PET-OMat-S (machine-learned potential) predicts that NbRuNiSi$_{3}$ [R3m] has a Hill-averaged shear modulus G$_{H}$ of 47.28 GPa, a VRH Young's modulus of 129.5 GPa, an elastic tensor component C$_{11}$ of 209.4 GPa, an elastic tensor component C$_{12}$ of 122.8 GPa, an elastic tensor component C$_{13}$ of 146.1 GPa and an elastic tensor component C$_{33}$ of 263.2 GPa. WC gives ScTaN$_{2}$O [P4mm] a m$_{e}$* of 0.30 mₑ. HSE gives ZnAsP [P3m1] (cell parameters taken from ZnSbP) a density of states N(E) averaged over approximately E$_{F}$ ± 0.2 eV of 0.294 states/eV per atom and an average v$_{F}$ of 8.528 10⁵ m/s. LDA gives C8H18N2Te4 [C2/m] (at 2 GPa) a m$_{e}$* of 1.02 mₑ. MACE-MPA-0 (machine-learned potential) predicts that TiNi$_{4}$Al$_{3}$ [I4/mmm] has an elastic tensor component C$_{44}$ of 97.06 GPa, a polycrystalline Poisson's ratio ν (Hill average) of 0.344, a v$_{L}$ (polycrystal) of 6.315 km s⁻¹, a v$_{t}$ (polycrystal) of 3.083 km s⁻¹ and a Debye temperature from elastic wave velocities of 445.4 K. GGA-PBEsol predicts that HgLi2AcBi2 [P-3m1] has a ΔE$_{f}$ of -0.60 eV per atom. Measurements on unstrained Ti3NiS6 (R-3) find a = 5.88, c = 16.98 Å (diffraction). r²SCAN predicts that Ti$_{3}$NiS$_{6}$ [R$\bar{3}$] (-3% axial strain in the [1$\bar{1}$00] direction) has a lattice constant a of 5.761 Å, a cell parameter along the c axis of 17.05 Å, a ρ of 3.942 g/cc, a ⟨d$_{NN}$⟩ of 2.368 Å, a smallest first-neighbour distance of nickel of 2.344 Å and a first-shell Ni bond distance (max.) of 2.408 Å. MACE-MPA-0 (machine-learned potential) predicts that CaPd$_{4}$O$_{8}$ [R$\bar{3}$m] (+1.5% equibiaxial strain in (0001)) has a V/N of 14.6 A^3/atom. SevenNet-0 (machine-learned potential) predicts that CdPb$_{4}$S$_{4}$Se [R3m] (+0.75% axial strain in the [11$\bar{2}$0] direction) has a V/N of 26.4 A^3/atom. optPBE-vdW predicts that FeAu2Ag6 [C2/m] has a calculated bandgap of 0.00 eV. GGA-PBEsol predicts that Ba$_{5}$Ga$_{5}$Sn [P$\bar{6}$m2] has a density of states N(E) averaged over approximately E$_{F}$ ± 0.4 eV of 0.443 states/eV per atom. HSE predicts that PbMg$_{2}$Se$_{2}$Te [Immm] (+0.75% axial strain in the [001] direction) has a calculated E$_{g}$^dir of 1.807 eV, a harmonic mean of the directional hole effective masses of 0.147 mₑ, an elastic strain energy of 0.385 meV/atom and a uniaxial stress (tension positive) of 0.647 GPa.